Compound	Symmetry	System	Functional	Remark	Result	experiment
A15 V3Ge	Pm-3n	-	PBEsol	-	V/N 13.0 Å³ per atom	volume = 13.69 Å³/atom (diffraction)
UReB₃	P6₃/mmc	+1.2% biaxial strain parallel to (0001)	r²SCAN+SOC	-	density of states within about 0.2 eV of the Fermi energy 0.859 states/eV per atom; energy difference ΔE with respect to the unstrained lattice 6.707 meV atom⁻¹; average in-plane stress (tensile positive) 7.357 GPa	-
YScCu₂O₄	P3̄m1	-1.2% biaxial strain parallel to (0001)	r2SCAN	-	V/N 13.9 Å³ per atom	-
ZrW₂NbC₄	C2/m	-	PBEsol+DMFT	-	maximum dynamically screened moment of a d shell in the paramagnetic state 0.040 μB; largest instantaneous d-shell magnetic moment 1.648 μB; ratio of the quasiparticle effective mass to the band mass 1.016	-
Sr2AgAuBi2	P-4m2	-1% uniaxial strain along [100]	r2SCAN	-	V/N 30.3 Å³ per atom	-
TeBr3	Cm	-	PBEsol+D3	doubtful	average electron effective mass 1.89 m_0	-
Mo₃S₄Te₂	P3m1	-1% biaxial strain parallel to (0001)	rev-vdW-DF2	-	energy difference ΔE with respect to the unstrained lattice 3.184 meV atom⁻¹; average in-plane stress (tensile positive) -2.342 GPa	-
Sr₂Ti₂Sb₂OF₂	I4/mmm	-	LDA	doubtful: it includes the strain energy of another functional's geometry	heat of formation -2.44 eV atom⁻¹	-
Rb₃CoH₆	Fm3̄m	+2.4% biaxial strain parallel to (111)	PBEsol	-	average electron effective mass 0.68 m_0	-
C2H2N2Se	Pnma	-	PET-OMat-S+D3(BJ) (machine-learned potential)	doubtful: it relaxed to a cell whose proportions differ from the given one's by over 8%	V/N 15.4 Å³ per atom	-
stannite Cu2ZnGeS4	I-42m	+1% uniaxial strain along [001]	r2SCAN	-	V/N 18.6 Å³ per atom	-
Hf₂N₂Se	P6₃/mmc	+1.6% equibiaxial strain in (0001), other strain components zero	r2SCAN	-	mean nearest-neighbor separation 2.296 Å; shortest Hf–neighbor distance in the first coordination shell 2.141 Å; distance from hafnium to the furthest atom in its first coordination sphere 2.155 Å	-